Calculated properties

Calculations on a nanosheet of SnSSe (uniaxially strained by +2.4% along a shortest lattice vector, transverse dimensions unchanged) with PBEsol+SOC (remark: doubtful) yield an ionisation energy of 6.39 eV. Calculations on HfSi₅N₈ [R3̄m, No. 166] with GFN1-xTB (tight binding) yield a volume per atom of 9.4 Å³/atom. Calculations on Hf₄ZrCN₄ [R3m, No. 160] (+1.2% uniaxial deformation along [11̄00]) with DFT-PBE yield an electronic density of states near the Fermi level (within about 0.2 eV) of 0.309 states/eV per atom, a strain energy of 1.817 meV atom⁻¹ and an axial stress under uniaxial loading (tensile positive) of 4.175 GPa. Calculations on ScPb₂TaO₆ [Pmm2, No. 25] with DFT-PBEsol yield a ΔH_f of -2.43 eV atom⁻¹. With PBE+U, we obtain for GdTi2F11 [Ibam] a ΔH_f of -3.85 eV atom⁻¹. Calculations on TaAlB4 [Pmmm] with MACE-MPA-0 (machine-learned potential) yield a lowest optical phonon frequency at Γ (imaginary shown as negative) of 161.1 cm⁻¹. Calculations on Cs₂MgH₂F₂ [I4/mmm, No. 139] (-3% uniaxial deformation along [001]) with DFT-PBEsol yield a mean strain normal to the load axis of 0.541 %. With DFT (LDA), we obtain for orthorhombic CaCl2 [Pnnm] a volume per atom of 25.4 Å³/atom. When it is measured, the volume is 28.09 Å³/atom (diffraction). Calculations on SrPbSn₂O₆ [I4mm, No. 107] with MACE-MPA-0 (machine-learned potential) yield a ΔH_f of -1.93 eV atom⁻¹. Calculations on In5P3As2 [R3m] (+1.5% uniaxial strain along [0001], other dimensions held) with DFT-PBEsol yield a mean nearest-neighbor separation of 2.585 angstrom, a shortest center-to-vertex distance in the P coordination polyhedron of 2.567 angstrom and a longest P–X distance (X = first-shell neighbor) of 2.577 angstrom. With DFT-PBEsol, we obtain for ScMnCo [Imma] (+2.25% shear strain between [010] and [001]) (remark: not the ground state) a magnetization M of 0.39 μ_B/atom. With PBEsol+SOC, we obtain for AlB₂As₃ [P3̄m1, No. 164] (at p = 4.5 GPa) an electronic density of states near the Fermi level (within about 0.4 eV) of 0.335 states/eV per atom.